Crystal & Symmetry & Case & expt. & Theory & Remark & Result \\
\hline
Ti₄CuAg intermetallic & Cmmm, No. 65 & - & - & HISS+SOC & - & calculated band gap 0.0 eV \\
HgCd3S2Se2 & R3m & - & - & AM05 & - & density of states within about 0.2 eV of the Fermi level 0.359 states/eV per atom \\
CdHg2ZnTe2S2 & Cm & - & - & MACE-MPA-0 (machine-learned potential) & - & volume 30 Å³ per atom \\
zirconium nickel arsenide (ZrNi₅As) & P4/mmm, No. 123 & constrained to the ZrPd₅As lattice & - & HSE06 hybrid DFT & - & density of states within about 0.2 eV of the Fermi level 0.450 states/eV per atom \\
rhombohedral GaLaO₃ & R3̄c, No. 167 & at 15 GPa & GaLaO3 (R-3c) at ambient pressure: volume 11.91 Å³/atom (diffraction) & PET-OMat-S (machine-learned potential) & - & volume 11 Å³ per atom \\
ordered Ga₀.₇₅Al₀.₂₅As₀.₅Sb₀.₅ & P3m1, No. 156 & (112̄0) plane strained biaxially by -1% & - & PET-MAD-S 1.6 (machine-learned potential) & without LO-TO splitting & highest zone-center phonon 373 cm⁻¹ \\
2H-SnS₂ & - & -1% uniaxial deformation along [11̄00] & - & PET-OMAD-S+D3(BJ) (machine-learned potential) & - & volume 21 Å³ per atom \\
MgAg2SiSe4 & I-42m & - & - & DFT-LDA & - & hole mass (harmonic mean over directions) 0.748 m_e \\
MgCoGa intermetallic & I4mm, No. 107 & constrained to the MgRuGa lattice & - & rMGGAC & - & magnetic moment 0.5 μB per atom \\
MgPt₂In intermetallic & P4/mmm, No. 123 & - & - & r2SCAN meta-GGA & - & phonon-limited resistivity at 300 K 4 μΩ cm \\
GaTa₄C₂P & P6̄m2, No. 187 & - & - & DFT (PBEsol) & - & elastic constant C33 337.0 GPa; elastic constant C44 187.2 GPa; Poisson's ratio (Hill average) 0.255; longitudinal speed of sound in a polycrystal 5.584 km/s; transverse speed of sound in a polycrystal 3.205 km/s; elastic Debye temperature 443.5 K \\
BiIn₂Ni₄Ti₄Sb & I4̄, No. 82 & - & - & HSE06 hybrid DFT & without LO-TO splitting & highest zone-center phonon 265 cm⁻¹ \\